Computed values

rhombohedral ordered Hg0.75Zn0.25S0.25Te0.75 in R3m, No. 160 / PBEsol / E_f: -0.21 eV per atom
monoclinic Rb2H2Te in C2/c, No. 15 / r²SCAN (remark: without LO-TO splitting) / maximum zone-center phonon frequency (no LO-TO splitting): 4285 cm^-1
In3Ga2AlAs6 in Pmm2 / PET-OMat-S (machine-learned potential) / V/N: 26.6 Å^3/atom
triclinic MgGa2Se2STe in P1, No. 1 / PBEsol / bulk elastic modulus: 34 GPa
rhombohedral HfHgSe2 in R-3m, No. 166, with the lattice vectors of HfHgS2 / HSE06 / computed Eg^dir: 0.495 eV
cubic YIr4In in F-43m, No. 216, with the lattice vectors of YNi4In / HSE06 / computed band gap: 0.00 eV
orthorhombic V3Ag in Cmmm, No. 65 / HSE06 / E_f: 0.16 eV per atom
chalcopyrite AgAlS2 / HSE06 / computed band gap: 3.14 eV; vs observed: band gap = 3.19 eV (the energy of the direct band-edge exciton, at 300 K, by thermoreflectance spectroscopy, on a single crystal)
rhombohedral Sc2SbAsO6 in R3m, No. 160 / PBEsol / V/N: 14.5 Å^3/atom
monoclinic Rb2CaThTe4 in P2/m, No. 10 / r²SCAN+rVV10 / harmonic average of the effective mass of holes over crystal directions: 0.568 m0
trigonal In2AlN3 in P3m1, No. 156, biaxially strained by -1% in the (0001) plane / r²SCAN / V/N: 13.6 Å^3/atom
tetragonal NaRbSe in P4/nmm, No. 129 / vdW-DF-cx / computed Eg^dir: 1.531 eV